DFT results

formula  symmetry  system  theory  result  experimental value
BiSbSe2Te  -  sheet  revPBE  electron affinity (EA) 4.32 eV  -
Hg₂ZnS₂Se  P3m1  -  HSE06  calculated energy band gap 0.44 eV  -
Co₆ZnGeC₂  P4/mmm  biaxial ε_∥ = -1.6%, (001) plane  LDA  near-Fermi-level density of states (DOS, window half-width ≈ 0.2 eV) 0.562 states/eV per atom; ΔE vs. the undeformed cell 8.911 meV atom⁻¹; avg. in-plane stress (+ = tension) -9.197 GPa  -
NbTi₃C₄  R-3m  (0001) in-plane biaxial strain of +2%, no out-of-plane cell relaxation  LDA  average nearest-neighbour interatomic distance 2.177 angstrom; minimum first-shell distance around Ti 2.164 angstrom; longest Ti bond length in the first coordination shell 2.189 angstrom  -
InGa₆N₂Sb₅  R3m  -  PBEsol  cell volume per atom 24.2 Å³ per atom  -
Ga₆Al₂TeSe₇  P3m1  under an applied pressure of 2 GPa  r2SCAN+D3(BJ)  cell parameter a 3.751 angstrom; c 31.38 angstrom; calculated density 5.006 g cm⁻³; average nearest-neighbour interatomic distance 2.443 angstrom; minimum first-shell distance around Se 2.431 angstrom; longest Se bond length in the first coordination shell 2.457 angstrom  -
WC-type NbN  P-6m2  under an applied pressure of 3 GPa  AM05  cell volume per atom 10.7 Å³ per atom  NbN (P-6m2) at ambient pressure: volume = 10.44 Å³/atom (diffraction)
HfPtS₄  P2/m  biaxial ε_∥ = +2%, (100) plane  GW (G0W0@LDA)  calculated energy band gap 1.22 eV  -